PtNiW2 in Pmmm was studied in optB88-vdW, where its heat of formation equals -0.1 eV atom⁻¹.
Within PET-MAD-S 1.6+D3(BJ) (machine-learned potential), SnCdPAs in I212121 is found to have a heat of formation of -0.2 eV atom⁻¹.
Within r²SCAN, SnZnNa2SeS3 in Cm is found to have a heat of formation of -0.9 eV atom⁻¹.
Ga2Ge2O7 in C2/m was studied in WC (remark: doubtful: it includes the strain energy of another functional's geometry), where its heat of formation equals -1.7 eV atom⁻¹.
PbSb2SnO6 in R3 was studied in HSE, where its heat of formation equals -1.2 eV atom⁻¹.
Within LDA, Zn6S3Se2Te in P-4m2 is found to have a heat of formation of -0.7 eV atom⁻¹.
GaZnCuSe3 in Cm was studied in PET-OMat-S+D3(BJ) (machine-learned potential), where its heat of formation equals -0.5 eV atom⁻¹.
ordered Cs0.5Rb0.5VN2 in F-43m was studied in PET-OMAD-S (machine-learned potential), where its heat of formation equals -0.9 eV atom⁻¹.
Sc3As2Bi in P-3m1 was studied in HSE, where its heat of formation equals -1.3 eV atom⁻¹.
ordered Ba3Mg0.5Zn0.5S4 in R32 was studied in r²SCAN+rVV10, where its heat of formation equals -2.2 eV atom⁻¹.
Within PBEsol+D3(BJ), ZnSrAsF in P4/nmm (remark: doubtful: it includes the strain energy of another functional's geometry) is found to have a heat of formation of -1.9 eV atom⁻¹.
Zn6SeTe5 in P3m1 was studied in PET-OMat-S (machine-learned potential), where its heat of formation equals -0.5 eV atom⁻¹.
Within HSE, SnAg2CaTe4 in I-42m (remark: doubtful: it includes the strain energy of another functional's geometry) is found to have a heat of formation of -0.6 eV atom⁻¹.
ZnAgAu2 in P4/mmm was studied in GGA-PBEsol, where its heat of formation equals -0.2 eV atom⁻¹.
Within GGA-PBEsol, ZnFe2CrN in P4/mmm is found to have a heat of formation of -0.2 eV atom⁻¹.
Within WC, Au3Sc2Ca in P4/mmm is found to have a heat of formation of -0.8 eV atom⁻¹.
Within HSE, CaLaIr2 in Fm-3m is found to have a heat of formation of -0.4 eV atom⁻¹.
GaBP2 in P-4m2 was studied in PET-OMat-S (machine-learned potential), where its heat of formation equals -0.2 eV atom⁻¹.
Ag5CuNi2 in P2/m was studied in GGA-PBEsol, where its heat of formation equals 0.2 eV atom⁻¹.
NbK2O3F in I4mm was studied in SevenNet-0 (machine-learned potential), where its heat of formation equals -2.6 eV atom⁻¹.
Ca2ZnCd3Ga2Al2 in C2 was studied in GGA-PBEsol, where its heat of formation equals -0.3 eV atom⁻¹.
Within LDA, CaZrO3 in R3c is found to have a heat of formation of -3.7 eV atom⁻¹. Experimentally, CaZrO3 (Pnma) has a formation enthalpy of -1776 kJ/mol (powder, 298.15 K, hydrofluoric acid solution calorimetry).
ordered SrNiSi2.5Ge0.5 in Amm2 was studied in GGA-PBEsol, where its heat of formation equals -0.5 eV atom⁻¹.
Within GGA-PBEsol, SnHgCdMgO4 in Cm is found to have a heat of formation of -1.3 eV atom⁻¹.
Within GGA-PBEsol, Ga2CaSe2Te2 in Cccm is found to have a heat of formation of -0.8 eV atom⁻¹.
Ni2CuSc3 in P4/mmm was studied in r²SCAN, where its heat of formation equals -0.4 eV atom⁻¹.
Al4Ga2P3As3 in P3m1 was studied in GGA-PBEsol, where its heat of formation equals -0.4 eV atom⁻¹.
Ni2Pt3Ru in P3m1 was studied in HSE (remark: doubtful), where its heat of formation equals -0.1 eV atom⁻¹.
Within GGA-PBEsol, AlTiSc2O in P4/mmm is found to have a heat of formation of -1.4 eV atom⁻¹.
PbLi2GeSe3S in Cm was studied in MS0, where its heat of formation equals -0.8 eV atom⁻¹.
Within SOGGA, PtSrGe3 in I4mm is found to have a heat of formation of -0.7 eV atom⁻¹.
TiZr2GeO8 in C222 was studied in HSE (remark: doubtful: it includes the strain energy of another functional's geometry), where its heat of formation equals -2.9 eV atom⁻¹.